DFT results

DFT (PBEsol) predicts that Sr2FeTaO6 (space group No. 123) has a V/N of 12.3 A^3/atom. In experiments on Sr2FeTaO6 (P21/c), the volume is 12.57 Å³/atom (diffraction). WC gives Pt2NiAl3 (space group No. 115) (at p = 8 GPa) a V/N of 15.8 A^3/atom. PET-OMat-S (machine-learned potential) predicts that Na2CN2 (space group C2/m) (+2% biaxial strain in the (001) plane) has a V/N of 13.8 A^3/atom. DFT-LDA gives CaBi2SiO6 (space group No. 146) a V/N of 12.2 A^3/atom. DFT (PBEsol) predicts that TlCdCrF6 (space group No. 149) has a V/N of 17.4 A^3/atom. PET-OMat-S (machine-learned potential) gives corundum-type divanadium trioxide (at p = 9 GPa) a V/N of 10.3 A^3/atom. Experiment gives V2O3 (R-3c) at ambient pressure a volume of 9.91 Å³/atom (diffraction). DFT (PBEsol) gives Ca5Ga2As4 (space group No. 64) a V/N of 28.3 A^3/atom. WC gives LiPd2In (space group No. 225) a V/N of 15.3 A^3/atom. r2SCAN meta-GGA gives V7Mo2 (space group No. 12) ((100) biaxial strain, ε = +0.75%) a V/N of 13.9 A^3/atom. rVV10 gives C3Br6 (space group No. 2) a V/N of 24.9 A^3/atom. DFT (PBEsol) gives ordered La4PtSeTe0.5S1.5 (space group No. 12) ((100) biaxial strain, ε = -2.25%) a V/N of 25.9 A^3/atom. r2SCAN meta-GGA predicts that TiMo2Pt2Al4 (space group No. 21) (at p = 4 GPa) has a V/N of 15.0 A^3/atom. PET-MAD-S 1.6 (machine-learned potential) gives ZrMoSn2S8 (space group No. 12) (uniaxial [100] strain of +2.4%) a V/N of 23.6 A^3/atom. r2SCAN meta-GGA predicts that ordered Hf1.5Zr0.5CS (space group No. 164) has a V/N of 15.0 A^3/atom. HSE06 hybrid DFT gives Pb3Cd2S5 (space group No. 139) a V/N of 24.3 A^3/atom. DFT (PBEsol) gives Cs2KRhCl6 (space group No. 225) a V/N of 29.1 A^3/atom. r2SCAN-L predicts that tungsten digermanide (WGe2) (space group No. 70) has a V/N of 15.4 A^3/atom. r2SCAN meta-GGA predicts that Zr2Ni2GeSb (space group No. 122) has a V/N of 17.9 A^3/atom. r2SCAN meta-GGA predicts that MgCdZn4Se6 (space group No. 156) has a V/N of 24.2 A^3/atom. DFT (PBEsol) predicts that TiRuNi3Si3 (space group No. 38) has a V/N of 11.9 A^3/atom. DFT (PBEsol) gives Cr8Al (space group No. 139) (uniaxial [001] strain of +1%) a V/N of 11.5 A^3/atom. r2SCAN meta-GGA predicts that Hf3In2 (space group No. 166) (at p = 0.5 GPa) has a V/N of 21.5 A^3/atom. DFT (PBEsol) gives PbCd2Te3 (space group No. 156) a V/N of 37.7 A^3/atom. PET-OMat-S (machine-learned potential) predicts that In2BiSe (space group No. 166) has a V/N of 28.8 A^3/atom.